DFT results

Q: What does DFT (r2SCAN) give for K₂SeS₄ in Pnma, orthorhombic?
A: The cell volume per atom is 30 Å³ per atom.

Task: estimate the r2SCAN+rVV10 result for Be₇Zn₂HgTe₁₀ in P4̄m2, tetragonal.
Answer: cell volume per atom 25 Å³ per atom

Q: What does r2SCAN+rVV10 give for Bi₄Cu₂Te in R3̄m, rhombohedral?
A: The cell volume per atom is 29 Å³ per atom.

Task: estimate the DFT (r2SCAN) result for Ta9Nb4O10 in P4/mmm.
Answer: cell volume per atom 13 Å³ per atom

Task: estimate the DFT (r2SCAN) result for K2TlCo8Te8 in P4/mmm.
Answer: cell volume per atom 26 Å³ per atom

Q: What does r2SCAN+rVV10 give for difluorochloronium tetrafluoroborate in Amm2, orthorhombic?
A: The cell volume per atom is 13 Å³ per atom.
Experimentally, (ClF2)(BF4) (P21/c) has a volume of 13.72 Å³/atom (diffraction).

Q: What does r2SCAN+U give for VSiO₉P₂ in P4/ncc, tetragonal?
A: The cell volume per atom is 12 Å³ per atom.
In experiments on it, the volume is 12.02 Å³/atom (diffraction).

Q: What does DFT (r2SCAN) give for W₂TaB in Cmcm, orthorhombic?
A: The cell volume per atom is 14 Å³ per atom.

Task: estimate the hybrid DFT (HSE06) result for CuHg2GaSe4 in I-42m.
Answer: cell volume per atom 26 Å³ per atom

Q: What does DFT (r2SCAN) give for Au₇Rb₃ in Cmmm, orthorhombic?
A: The cell volume per atom is 28 Å³ per atom.
As measured, Au7Rb3 (Cmmm) has a volume of 26.86 Å³/atom (diffraction).

Q: What does DFT (r2SCAN) give for Lu₂GeO₅ in C2/c, monoclinic?
A: The cell volume per atom is 14 Å³ per atom.

Q: What does r2SCAN+rVV10 give for K2Cd2W2Te4Br3Cl3 in P-3?
A: The cell volume per atom is 28 Å³ per atom.